Computed values

When Cd3Mg3S5Te [P3m1] (shear strain of +4.5% between the [0001] and [1-100] directions) is calculated with PBE0@PBE, the theoretical Eg is 1.67 eV. When brookite TiO2 [Pbca] (-1.5% uniaxial strain along [010]) is calculated with DFT (PBE), the theoretical Eg is 2.31 eV. Measurements on unstrained TiO2 (brookite, Pbca) find a band gap of 3.2 eV (direct). We ran HSE06@PBE on B3P2As [Cm] and found that its theoretical Eg is 1.75 eV. We ran GLLB-SC on ScGe2SbS5 [P3m1] and found that its theoretical Eg is 1.23 eV. When AlB4N5 [R3m] is calculated with DFT (PBEsol), the theoretical Eg is 2.64 eV. When Sr2CaMoO6 [Fm-3m] (lattice parameters set to Ba2CaMoO6 values) is calculated with DFT (LDA), the theoretical Eg is 1.92 eV. Experimentally, unstrained Sr2CaMoO6 (P21/c) has an optical gap of 2.7 eV (at room temperature, from the onset of optical absorption). We ran hybrid DFT (HSE06) on PZT 50/50 (Pb2ZrTiO6) [R3m] and found that its theoretical Eg is 4.03 eV. When Sr4PtO6 [R-3c] is calculated with DFT (PBE), the theoretical Eg is 2.26 eV. When MgZnSe2 [P3m1] is calculated with PBEsol0, the theoretical Eg is 3.16 eV. We ran DFT (PBEsol) on Au2Pb [Fd-3m] (-2% biaxial strain in the (001) plane) and found that its theoretical Eg is 0.00 eV. As measured, unstrained Au2Pb (Fd-3m) has a band gap of 0 eV (a metal, no gap). When GaSBr [Pmmn] (uniaxial [010] strain of -2.4%) is calculated with PBE+D3(BJ), the theoretical Eg is 1.36 eV. When AgInAsCl [I212121] is calculated with HSE06@PBE, the theoretical Eg is 0.95 eV. We ran revPBE+D3(BJ) on Ge2Si5C5 [Cm] (8 GPa) and found that its theoretical Eg is 0.00 eV. We ran DFT (PBEsol) on Ti2NbVO8 [Cm] ((001) plane strained biaxially by -1%) and found that its theoretical Eg is 0.00 eV. We ran hybrid DFT (HSE06) on a 2D sheet of Al2SeS (lattice parameters set to Ga2SeS values) and found that its theoretical Eg is 2.82 eV. We ran mBJ on Zn3CSe [R32] and found that its theoretical Eg is 1.95 eV. When Ga3N2As [P6_3mc] is calculated with DFT (PBEsol), the theoretical Eg is 0.00 eV. We ran DFT (PBEsol) on thallium monoselenide (TlSe) [P6_3/mmc] (biaxially strained by +1% in the (0001) plane, cell otherwise fixed) and found that its theoretical Eg is 0.00 eV. Experimentally, unstrained TlSe (tetragonal, I4/mcm) has a band gap of 0.75 eV. We ran hybrid DFT (HSE06) on Sn2SSe3 [Pm] (uniaxial [001] strain of +1.6%) (remark: doubtful: the k-points may have missed a band edge, or a crossing of bands) and found that its theoretical Eg is 1.17 eV. When ScGa3B3 [R3m] is calculated with DFT (PBEsol), the theoretical Eg is 0.00 eV. When Co5Pd3 [C2/m] (uniaxial [010] strain of -1.5%) is calculated with vdW-DF-cx, the theoretical Eg is 0.00 eV. When WMoSe4 [P-6m2] ((0001) plane strained biaxially by +2.4%) is calculated with GLLB-SC, the theoretical Eg is 1.01 eV. Experimentally, Mo0.5W0.5Se2 (monolayer, P63/mmc) has an optical gap of 1.63 eV (monolayer, 12 K, photoluminescence). We ran WC on K3Au3Sb2 [R-3m] (uniaxial [0001] strain of +1.5%) and found that its theoretical Eg is 1.09 eV. When Mg2AsCl [P3m1] (biaxially strained by +2.4% in the (0001) plane, cell otherwise fixed) is calculated with DFT (PBEsol), the theoretical Eg is 1.24 eV.